Simulation summary

formula; symmetry; case; method; remark; result; experimental value
MnFeNi; Cm; +1.5% uniaxial strain along [010]; MEAM (force field); -; volume 11.8 Å³ per atom; -
Pb3Sn5; C222, no. 21; -; r²SCAN; -; formation energy 0.11 eV per atom; -
Al3PN4; P3m1; -; PBEsol; -; calculated band gap 0.00 eV; -
Ba2TiTaO6; P4/mmm; +2.25% shear strain between [100] and [001]; SevenNet-0 (machine-learned potential); -; "energy relative to the unstrained cell 1.852 meV/atom; shear stress 1.918 GPa"; -
WSe3; P6/mmm, no. 191; -; r²SCAN; -; density of states within about 0.4 eV of the Fermi level 0.668 states/eV per atom; -
SnTe2; P-3m1, no. 164; lattice parameters set to PtTe2 values; LDA; -; "density of states within about 0.2 eV of the Fermi level 0.407 states/eV per atom; mean Fermi velocity 11.72 10⁵ m/s"; -
rhombohedral BaTiO3; -; -; PBE; -; calculated band gap 2.56 eV; BaTiO3 (tetragonal, P4mm): band gap = 3.3 eV
FeNi3B3; Cc, no. 9; (001) in-plane biaxial strain of -0.8%; PBE; -; magnetic moment 0.17 μB per atom; -
SnWO5; Pmc21, no. 26; -1% uniaxial deformation along [001]; PBEsol; -; "hole mass (harmonic mean over directions) 4.349 m_e; energy relative to the unstrained cell 0.192 meV/atom; uniaxial stress, positive in tension -0.324 GPa"; -
ordered Sn0.25Ge0.75; P63mc, no. 186; uniaxially strained by +3% along [0001], zero transverse strain; PET-OMat-S (machine-learned potential); -; "energy relative to the unstrained cell 7.351 meV/atom; uniaxial stress, positive in tension 2.874 GPa"; -
Ga2AlBi3; P-3m1; -; PET-OMAD-S (machine-learned potential); -; elastic constant C44 8.91 GPa; -
LuScSi2O7; C2, no. 5; -; PBEsol; -; "shortest distance from Sc to its first shell of neighbours 2.096 Å; longest distance from Sc to its first shell of neighbours 2.125 Å"; -
Sb2IrCoO6; P4mm, no. 99; -; LDA; -; magnetic moment 0.28 μB per atom; -
TiNbO4; Cmmm, no. 65; -; MACE-MPA-0 (machine-learned potential); -; volume 11.5 Å³ per atom; -
pyrochlore Cd2Ta2O7; -; -; PBEsol; -; calculated smallest direct gap 2.379 eV; -
In2AlP3; P3m1; +1.6% uniaxial strain along [0001]; PBE; -; volume 24.6 Å³ per atom; -
Zr4AlN3; P63/mmc; -; PBEsol; -; volume 13.9 Å³ per atom; -
W2MoSi6; C2/m, no. 12; +2.4% uniaxial deformation along [001]; PBE; -; "longest distance from W to its first shell of neighbours 2.645 Å; mean transverse strain -0.446 %"; -
Hf2S2SeTe; Pm, no. 6; -1.5% uniaxial deformation along [010]; PBE+D3(BJ); -; volume 23.9 Å³ per atom; -
Pb2TiZrO6; P4/mmm, no. 123; -; PBE; -; "density 7.977 g/cm³; mean distance to the nearest neighbour 2.173 Å; lattice constant a 5.743 Å; lattice constant c 4.100 Å; mean distance from the Zr site to its 6 nearest neighbours 2.078 Å"; -
SnTe2O6; Pa-3, no. 205; -; B3LYP; -; calculated smallest direct gap 5.278 eV; -
TaTi2Co6; C222, no. 21; -; PBEsol; -; magnetic moment 0.34 μB per atom; -
gamma-Si3N4; Fd-3m; -; PBE; -; energy relative to the P63/m structure 144.2 meV/atom; -
MgGeN2; R3m, no. 160; (0001) in-plane biaxial strain of -0.75%; PET-OMat-S (machine-learned potential); -; "energy relative to the unstrained cell 1.419 meV/atom; mean in-plane stress, positive in tension -2.426 GPa"; -
ordered Zr0.5Ti0.5Se2; -; freestanding sheet; PBEsol; -; "lattice constant a 3.609 Å; lattice constant b 6.256 Å; mean distance to the nearest neighbour 2.576 Å; height between the outermost atoms 3.184 Å"; -
ordered Ga0.5Al0.5; C2/m, no. 12; +3% biaxial strain in (001), no Poisson relaxation; r²SCAN; -; "mean Fermi velocity 13.46 10⁵ m/s; energy relative to the unstrained cell 14.81 meV/atom; mean in-plane stress, positive in tension 4.415 GPa"; -
ZrPtS4; -; freestanding sheet; PBEsol; without LO-TO splitting; highest zone-center phonon 335 cm⁻¹; -
Ge2Au2Te5; P-3m1, no. 164; P-3m1-ordered, unlike-pair fraction 0%; r²SCAN; doubtful: it includes the strain energy of another functional's geometry; formation energy 0.01 eV per atom; -
alpha-PbO2-type SnO2; -; -2.25% uniaxial deformation along [100]; HSE03; -; calculated smallest direct gap 2.871 eV; SnO2 (Pbcn): band gap = 3.74 eV (film, optical transmission)
ScMnCo; Imma, no. 74; +2.25% shear deformation between [010] and [001]; PET-OMat-S (machine-learned potential); not the ground state; "energy relative to the unstrained cell 1.465 meV/atom; shear stress 1.504 GPa"; -
K2Ge2CS; P3m1, no. 156; lattice parameters set to K2Sn2CS values; PBE; -; density of states within about 0.2 eV of the Fermi level 0.605 states/eV per atom; -
Pb2BiNbO6; Pmm2; -; r2SCAN+rVV10; -; volume 16.6 Å³ per atom; -